Within WC, HfZrTi₂O₈ in Cm ([010]–[100] shear strain: +2.25%) is found to have a computed minimum direct band gap of 3.007 eV.
GdRh3B in Pm-3m (-1.2% uniaxial strain along [001]) was studied in PBE, where its magnetic moment equals 1.37 μ_B/atom. In the lab, unstrained GdRh3B (cubic perovskite, Pm-3m) shows a saturation moment per atom of 1.374 μB (ceramic, 2 K, isothermal magnetisation).
Ag2CuGa in P4/mmm (at 16 GPa) was studied in AM05, where its DOS within ~0.2 eV of EF equals 0.277 states/eV per atom.
Mo₂SeTe₃ in P3m1 was studied in rev-vdW-DF2, where its computed Eg equals 0.56 eV.